First-principles data

Crystal	Symmetry	System	Method	Remark	Result	experiment
Cs2NaAsF6	#225	-	r²SCAN	-	calculated direct gap Eg,dir 5.143 eV	-
ZnTe	P6422	-1.2% biaxial strain in the (11-20) plane	GGA-PBEsol	-	calculated energy band gap 0.43 eV	unstrained ZnTe (F-43m): band gap = 2.39 eV (2 K)
TaTi2C	#65	-	AM05	-	D(E) averaged from about 0.2 eV below to about 0.2 eV above EF 0.759 states/eV per atom; Fermi-surface average of vF 2.584 10⁵ m/s	-
Ge5SnS5Se	#156	at 3 GPa	LDA	-	mean atomic volume 19.1 Å³ per atom	-
Si3Mo2C2N3	#160	at 16 GPa	GGA-PBEsol	-	D(E) averaged from about 0.2 eV below to about 0.2 eV above EF 0.216 states/eV per atom	-
SrCaRu2O6	#12	-	SevenNet-0 (machine-learned potential)	-	formation energy per atom -1.79 eV/atom	-
FeGaO4	#109	-0.8% biaxial strain in the (001) plane	HSE12s	-	maximum site-projected spin moment 3.092 Bohr magnetons	-
CrSeO6	#123	-	CHGNet 0.3.0 (machine-learned potential)	-	C44 33.15 GPa; Poisson's ratio (Voigt–Reuss–Hill average) 0.238; isotropic aggregate VP 7.046 km/s; transverse acoustic velocity vT in polycrystalline form 4.131 km/s; ΘD (elastic) 591.5 K	-
ZnZrO3	R3c	-	PET-OMat-S (machine-learned potential)	-	B0 140 GPa	-
Ba6Bi3O2	#139	-	LDA	-	D(E) averaged from about 0.4 eV below to about 0.4 eV above EF 0.622 states/eV per atom	-
YPdGeSi	#63	-	GGA-PBEsol	-	calculated energy band gap 0.00 eV	-
Y2PdAg	#225	-	PET-OMat-S (machine-learned potential)	without LO-TO splitting	top zone-centre optical mode 156 cm-1	-
CrFe2Ru	#99	-	PET-OMat-S (machine-learned potential)	not the ground state	B0 170 GPa	-
CaTiO3	#87	on the lattice of PbTiO3	GGA-PBEsol	doubtful	conduction-band effective mass 1.51 m₀	-
CuCrTe2	#8	-	r²SCAN	not the ground state	net magnetic moment μ 0.00 μ_B/atom	-
CsPbBr3	P4/mbm	-	PET-MAD-S 1.6 (machine-learned potential)	-	mean atomic volume 40.7 Å³ per atom	CsPbBr3 (Pnma): volume = 39.66 Å³/atom (293 K, diffraction)